Simulation summary

compound & symmetry & case & theory & remark & result & experiment \\
\hline
LiFeO2 & Fd-3m & - & r2SCAN+U & - & V/N 9.1 Å3/atom & - \\
LiReN2 & P63/mmc, hexagonal & - & DFT-HSE06 & - & theoretical band gap 0.82 eV & - \\
Na2LaZn2P3 & I4/mmm & - & r2SCAN+rVV10 & - & ΔEf -0.76 eV per atom & - \\
BaPtF6 & R-3, rhombohedral & - & DFT-PBE & - & ρ 6.05 g/cm^3; formation energy with respect to competing phases -176 meV per atom; energy of cohesion 4.21 eV per atom & - \\
Li2Co3 & P4/nmm, tetragonal & - & DFT-r2SCAN & the magnetic order is undecided & largest atomic magnetic moment 2.08 μ_B; saturation magnetization 0.96 T; absolute DOS spin polarization at EF 52 %; FM stabilisation energy against the most favourable competing order 1 meV per magnetic atom & - \\
TlNbOCl4 & C2, monoclinic & - & r2SCAN+rVV10 & - & modulus of rigidity 15 GPa; modulus of elasticity in tension 37 GPa & - \\
Tl2SiTeO6 & P-31c, trigonal & - & r2SCAN+rVV10 & - & bulk modulus B0 43 GPa & - \\
Mn3Fe2SiO8 & R3m, rhombohedral & - & r2SCAN+U & - & ΔEf -2.08 eV per atom & - \\
NaHS & P21/m, monoclinic & - & DFT-PBE & - & bulk modulus B0 20 GPa & - \\
YTiCu2In & P42/mnm, tetragonal & non-spin-polarized & DFT-r2SCAN & - & ρ 6.95 g/cm^3; energy of cohesion 4.05 eV per atom; Fermi-level density of states 0.45 per eV per atom & - \\
MnNbI6 & Pnnm, orthorhombic & - & r2SCAN+U+rVV10 & - & ΔEf -0.65 eV per atom & - \\
Lu6MgNi2 & Immm, orthorhombic & - & DFT-r2SCAN & - & V/N 23.4 Å3/atom & - \\
BaCu2(BO3)2 & I4/mcm, tetragonal & - & DFT-r2SCAN & - & ρ 4.20 g/cm^3; formation energy with respect to competing phases 30 meV per atom; energy of cohesion 5.66 eV per atom & - \\
KTaN2 & Pna21, orthorhombic & - & r2SCAN+rVV10 & - & ΔEf -1.14 eV per atom & - \\
LiLaCdAs2 & P-3m1, trigonal & - & DFT-r2SCAN & - & ρ 5.62 g/cm^3; formation energy with respect to competing phases 10 meV per atom; energy of cohesion 3.55 eV per atom & - \\
Tl2Te3 & I41md & - & DFT-r2SCAN & - & ΔEf -0.08 eV per atom & Tl2Te3 (C2/c): formation enthalpy = -90.2 kJ/mol (at 298 K, by electromotive force measurements) \\